When K2MoF6 in P-3m1 is calculated with MACE-MPA-0 (machine-learned potential) (remark: without LO-TO splitting), the highest phonon wavenumber at q = 0 (without LO–TO splitting) is 539 1/cm.
We ran BLYP+D3 on trigonal Li1 Na1 S2 Zn1 in No. 156 (+1.5% equibiaxial strain in (0001)) and found that its theoretical smallest valence-to-conduction band gap at the same k-point is 1.901 eV. Measurements on unstrained Li1 Na1 S2 Zn1 (alloy, P-3m1) find a band gap of 3.41 eV (UV-Vis transmission).
We ran r2SCAN meta-GGA on orthorhombic Nb3 O9 Pb2 Sn1 in No. 65 (+1.12% [100]/[001] shear strain) and found that its density of states N(E) averaged over approximately E_F ± 0.4 eV is 0.364 states/eV per atom, its E_strained − E_unstrained is 0.084 meV/atom and its shearing stress (τ) is 0.211 GPa.
We ran HSE06 hybrid DFT on MgZn4STe4 in I-4m2 and found that its theoretical smallest valence-to-conduction band gap at the same k-point is 2.296 eV.
When HfZrC2 in P4/mmm is calculated with TPSS, the mean atomic volume is 13 A^3/atom.
When orthorhombic Cl4 Li2 Mg1 in No. 65 is calculated with r2SCAN meta-GGA, the mean atomic volume is 19 A^3/atom.
When hexagonal Au1 Na1 Te1 in No. 194 is calculated with PET-MAD-S 1.6 (machine-learned potential), the G_VRH is 11.41 GPa, the VRH-averaged elastic modulus E is 30.86 GPa, the c11 is 93.37 GPa, the c12 is 62.11 GPa, the c13 is 11.29 GPa and the c33 is 31.20 GPa.
We ran r2SCAN+rVV10 on rhombohedral H4 I4 Se1 Te3 Zr4 in No. 160 and found that its formation energy from the elements is -1.1 eV per atom.
We ran PET-MAD-S 1.6 (machine-learned potential) on Sc4AgCu2Zn in R-3m (remark: without LO-TO splitting) and found that its highest phonon wavenumber at q = 0 (without LO–TO splitting) is 225 1/cm.
When monoclinic As2 O8 Pb1 Ti1 in No. 12 (+1.5% equibiaxial strain in (010)) is calculated with HSE06 hybrid DFT, the theoretical smallest valence-to-conduction band gap at the same k-point is 4.259 eV, the hole eff. mass (directional harmonic avg.) is 1.274 m₀, the E_strained − E_unstrained is 1.468 meV/atom and the mean in-plane normal stress in the tension-positive convention is 1.421 GPa.
When Nb3Ga2 in P4/mbm is calculated with HSE03, the mean atomic volume is 17 A^3/atom. Measurements on Nb3Ga2 (P4/mbm) find a volume of 16.77 Å³/atom (diffraction).
We ran DFT (PBEsol) on tetragonal Li1 Mg2 Sc2 in No. 139 and found that its mean atomic volume is 22 A^3/atom.
We ran HSE06 hybrid DFT on monoclinic Mn1 O4 Ti1 in No. 14 and found that its theoretical smallest valence-to-conduction band gap at the same k-point is 2.159 eV and its largest atomic spin magnetic moment is 2.893 Bohr magnetons.
When hexagonal Co2 Nb1 in No. 194 (-0.8% equibiaxial strain in (0001)) is calculated with r2SCAN meta-GGA, the density of states N(E) averaged over approximately E_F ± 0.4 eV is 1.325 states/eV per atom, the near-E_F spin polarization is -10.77 % and the largest atomic spin magnetic moment is 1.381 Bohr magnetons.
When ZrMo2O8 in P-3m1 (at 1.5 GPa) is calculated with rev-vdW-DF2, the length of lattice vector a is 6.025 Å, the c lattice constant is 4.865 Å, the mass per unit volume is 4.463 g/cm³, the mean nearest-neighbour distance is 1.794 Å, the shortest Mo–neighbor distance in the first coordination shell is 1.715 Å and the maximum first-shell bond length around molybdenum is 1.798 Å. In the lab, ZrMo2O8 (monoclinic, C2/c) at ambient pressure shows a density of 4.771 g/cm³ (powder, X-ray density, X-ray diffraction).
When monoclinic C2 Ge5 Si5 in No. 8 (+1.6% strain applied along the [010] axis) is calculated with BLYP, the density of states N(E) averaged over approximately E_F ± 0.4 eV is 0.108 states/eV per atom.
When tetragonal Al2 Ta1 Zn1 in No. 139 is calculated with vdW-DF3-opt2, the mean atomic volume is 16 A^3/atom.
When Nb2FeCoNi2GaAl in Pmm2 is calculated with DFT (PBEsol), the formation energy from the elements is -0.4 eV per atom.
We ran HSE06 hybrid DFT on tetragonal Ba1 Mo1 Se4 in No. 88 and found that its theoretical E_gap is 1.2 eV.
We ran r2SCAN meta-GGA on rhombohedral Mg1 Mn6 Se5 Te2 in No. 160 (fixed MgZn6Se5Te2 cell) and found that its density of states N(E) averaged over approximately E_F ± 0.4 eV is 0.183 states/eV per atom, its near-E_F spin polarization is -79.69 % and its largest atomic spin magnetic moment is 4.455 Bohr magnetons.
We ran mBEEF on triclinic C30H12S4 in No. 2 (remark: doubtful) and found that its hole eff. mass (directional harmonic avg.) is 7.424 m₀.
We ran r2SCAN-L on cinnabar-type mercury(II) oxide (+0.75% equibiaxial strain in (10-10)) (remark: doubtful) and found that its hole eff. mass (directional harmonic avg.) is 2.055 m₀.
When LaGa2Sb in P4/mmm is calculated with HSE06 hybrid DFT, the density of states N(E) averaged over approximately E_F ± 0.2 eV is 0.291 states/eV per atom.
When tetragonal Al1 Eu2 Zn7 in No. 115 is calculated with SevenNet-0 (machine-learned potential), the formation energy from the elements is -0.3 eV per atom.
When TiCo3B2 in P6/mmm is calculated with HSE12s (remark: doubtful: the cell isn't fully relaxed), the lowest zone-center optical phonon frequency (negative if imaginary) is 138.0 1/cm.
When Sr2GaO3Br in P4/nmm (at 9 GPa) is calculated with r2SCAN meta-GGA, the CBM effective mass is 0.59 m₀.
When calcium ferrite-type CaAl2O4 is calculated with rigid-ion Morse (force field), the mean atomic volume is 9 A^3/atom. As measured, CaAl2O4 (P21/c) has a volume of 12.76 Å³/atom (diffraction).
When cubic Al1 C4 Li1 N4 in No. 215 is calculated with DFT (PBEsol), the mass per unit volume is 1.093 g/cm³, the mean nearest-neighbour distance is 1.329 Å, the length of lattice vector a is 5.941 Å and the ⟨d⟩ from the Al site to its 4 NNs is 1.964 Å.
We ran HSE12 on rhombohedral Bi2 Na4 Zn1 in No. 166 and found that its theoretical E_gap is 0.8 eV.
When rhombohedral B6 Nb1 Zr2 in No. 166 is calculated with r2SCAN meta-GGA, the mass per unit volume is 6.336 g/cm³, the mean nearest-neighbour distance is 2.038 Å, the length of lattice vector a is 5.438 Å, the c lattice constant is 10.45 Å and the ⟨d⟩ from the Zr site to its 12 NNs is 2.514 Å.
We ran DFT (PBEsol) on InYPo2 in R-3m and found that its formation energy from the elements is -0.7 eV per atom.
We ran HSE06 hybrid DFT on wolframite InTaO4 in P2/c and found that its theoretical E_gap is 5.3 eV.